Simulation summary

compound & space group & system & theory & remark & energy of formation [eV per atom] & experiment \\
\hline
Al₄In₂PAs₅ & Pm, no. 6 & - & SCAN & doubtful: it includes the strain energy of another functional's geometry & -0.52 & - \\
Pb6TeS2Se3 & Cm & - & DFT (PBE) & - & -0.47 & - \\
Mo₂S₃Se & Cm, no. 8 & - & PET-MAD-S 1.6 (machine-learned potential) & doubtful: it includes the strain energy of another functional's geometry & -0.94 & - \\
Li4Ga4Al2SnGe & Cm & - & r2SCAN+rVV10 & doubtful: it includes the strain energy of another functional's geometry & -0.22 & - \\
In₂GaAsSb₂ & P3m1, no. 156 & - & DFT-LDA & doubtful: it includes the strain energy of another functional's geometry & -0.12 & - \\
ZnO & P4₂/mnm, no. 136 & - & r2SCAN meta-GGA & - & -1.60 & ZnO (zincite, P63mc): formation enthalpy -348.3 kJ/mol (298 K) \\
Ge₂Sn₃SiN₈ & Cm, no. 8 & - & PET-OMat-S (machine-learned potential) & - & 0.02 & - \\
PtAuSn₈ & C222, no. 21 & - & PET-OMat-S (machine-learned potential) & - & -0.19 & - \\
In₄GaAs₅ & Imm2, no. 44 & - & DFT-LDA & - & -0.22 & - \\
SnSSe & P2₁/m, no. 11 & 2D sheet, 1 layer & r2SCAN+D3(BJ) & doubtful: it includes the strain energy of another functional's geometry & -0.45 & - \\
HfZr₂S₆ & C2/m, no. 12 & - & DFT-LDA & doubtful: it includes the strain energy of another functional's geometry & -1.68 & - \\
W₄SeS₇ & R3m, no. 160 & 2D sheet, 1 layer & rev-vdW-DF2 & doubtful: it includes the strain energy of another functional's geometry & -0.91 & - \\
Y2InGaAl2N6 & P1 & - & r2SCAN meta-GGA & - & -1.20 & - \\
NbWS₃Se & Cm, no. 8 & 2D sheet, 1 layer & r2SCAN+D3(BJ) & - & -0.96 & - \\
SiGeO₄ & P2₁, no. 4 & - & DFT-LDA & doubtful: it includes the strain energy of another functional's geometry & -2.48 & - \\
Hf3S5Se & R3 & sheet, 1 layer & r2SCAN meta-GGA & doubtful: it includes the strain energy of another functional's geometry & -1.77 & - \\
TiTaO₄ & Cmmm, no. 65 & - & SevenNet-l3i5 (machine-learned potential) & - & -2.85 & - \\
WS₂ & P6₃/mmc, no. 194 & - & DFT (PBE) & doubtful: it includes the strain energy of another functional's geometry & -0.81 & formation enthalpy -0.8962 eV/atom (thermochemical tables) \\
BaPtGe & P2₁3, no. 198 & - & PET-OMAD-S (machine-learned potential) & - & -0.88 & - \\
Ru₂GaP & P2₁, no. 4 & - & DFT (PBE) & - & -0.41 & - \\
TiIn & P-6m2 & - & r2SCAN meta-GGA & doubtful: it includes the strain energy of another functional's geometry & -0.12 & - \\
Hf₂Ta₃Nb₃C₈ & Cm, no. 8 & - & PET-OMat-S (machine-learned potential) & - & -0.71 & - \\
MnCo₃B₄ & Pm, no. 6 & - & DFT (PBEsol) & - & -0.45 & - \\
In3Ga2AlP6 & P3m1 & - & DFT-LDA & - & -0.32 & - \\
Pb₅S₄Se & I4/mmm, no. 139 & - & PET-MAD-S 1.6 (machine-learned potential) & - & -0.70 & - \\
Cs₂SnI₆ double perovskite & - & - & DFT (PBEsol) & - & -1.14 & - \\
Tl₃NSeS₂ & Cm, no. 8 & - & r2SCAN meta-GGA & doubtful: it includes the strain energy of another functional's geometry & 0.03 & - \\
rutile SnO₂ & - & - & DFT-LDA & - & -1.89 & formation enthalpy -577.63 kJ/mol (tetragonal, 298 K) \\
SrZnNF & P4/nmm, no. 129 & - & DFT (PBE) & doubtful: it includes the strain energy of another functional's geometry & -1.51 & - \\
InGa₂N₃ & Cmc2₁, no. 36 & - & PW91 & doubtful: it includes the strain energy of another functional's geometry & -0.42 & - \\
In₂AlGa₅O₁₂ & P1, no. 1 & - & MACE-MPA-0+D3(BJ) (machine-learned potential) & - & -2.13 & - \\
In₂AlGaO₆ & R3, no. 146 & - & SevenNet-0 (machine-learned potential) & - & -1.96 & - \\